First-principles data

Calculations on Ge on the Mn site in Ir$_{4}$Mn$_{3}$Al (Im$\bar{3}$m, no. 229) (substituted fraction x = 1/12) with DFT (PBE) yield a N(E) within ~0.4 eV of E$_{F}$ of 0.559 states/eV per atom, a spin polarization P close to the Fermi level of 68.14 %, a net magnetic moment of the simulation cell (spin only) of 44.8 μB and a max. atomic spin moment m$_{s}$ of 3.452 μB.

Calculations on a (11$\bar{2}$0)-oriented surface of Sn$_{2}$GeSi (R3m, no. 160) (8.7-Å-thick slab passivated with hydrogen) with DFT (PBEsol) (remark: doubtful: it includes the strain energy of another functional's geometry) yield an E$_{surf}$ with the bulk solid and H$_{2}$ molecules as reference states of 0.356 J/m^2.

When VSe2 (P-3m1) is measured, the work function is 5 eV (film, 1 layer, 300 K, synchrotron photoemission). Calculations on a sheet of VSe2 (P-3m1) (3 layers) with PBE+D3(BJ) yield an electron work function of 5.01 eV.

Calculations on Cl on the C site (site 2 of 3) in Ta$_{4}$NbC$_{5}$ (R$\bar{3}$m, no. 166) (substituted fraction x = 1/20) with DFT (PBEsol) yield a lattice parameter a of 3.165 Å, a lattice parameter c of 38.91 Å, an average bond length at the dopant site (6 nearest neighbors) of 2.498 Å and a lattice volume change on a per-atom basis of 2.502 %.